Calculated properties

compound & symmetry & system & method & result & lab value \\
\hline
LiSr₂Fe₂N₃ (lithium strontium iron nitride) & C2/c & - & DFT-r2SCAN & net spin moment 0.0 μB/atom & - \\
MnP-type PdSn & - & - & the RPA on the volume (on r2SCAN's orbitals) & RPA equilibrium volume 18.92 Å3/atom & volume = 18.74 Å³/atom (diffraction) \\
RuTeSe & P2₁3 & - & DFT-r2SCAN & formation energy per atom -0.5 eV/atom & - \\
Zr-Zn compound ZrZn₁₁ & I4₁/amd & - & DFT-r2SCAN & net spin moment 0.0 μB/atom & - \\
Pt-Sn-Bi compound Pt₃SnBi₅ & P2/m & - & DFT-r2SCAN & net spin moment 0.0 μB/atom & - \\
YScO₂ (yttrium scandium oxide) & R-3m & - & DFT-PBEsol & formation energy per atom -3.0 eV/atom & - \\
LuMn₂Ga₂C (lutetium manganese gallium carbide) & P4/mmm & - & DFT-r2SCAN & modulus of rigidity 73 GPa; elastic modulus 181 GPa & - \\
inverse spinel Zn2SnO4 & Imma & - & DFT-HSE06 & net spin moment 0.0 μB/atom & - \\
TlCu₃Se₃ (thallium copper selenide) & R-3 & (0001)-oriented surface & DFT-r2SCAN & surface energy 0.2 J/m² & - \\
KZn₄As₂P & R-3m & - & r2SCAN+rVV10 & mass per unit volume 4.82 g/cm^3; energy relative to competing phases 30 meV atom⁻¹; cohesion energy 2.53 eV/atom & - \\
BiInSe₃ (bismuth indium selenide) & R3m & - & rev-vdW-DF2 & mass per unit volume 6.83 g/cm^3; energy relative to competing phases 0 meV atom⁻¹ & - \\
Hf₁₂TiN₇ (hafnium titanium nitride) & R-3 & (4-1-32)-oriented surface & DFT-r2SCAN & workfunction 3.5 eV & - \\
Rh-Pt-Sn compound Rh₂PtSn₄ & R-3m & - & DFT-r2SCAN & bulk modulus B_0 131 GPa & - \\
PbY₂O₂ (lead yttrium oxide) & I4/mmm & (102)-oriented surface & DFT-r2SCAN & workfunction 3.1 eV & - \\
Bi₁₂SnO₂₀ (bismuth tin oxide) & I23 & (301)-oriented surface & DFT-r2SCAN & surface energy 0.6 J/m² & - \\
YSbS₃ & P2₁/c & - & DFT-HSE06 & calculated minimum direct band gap 2.52 eV & - \\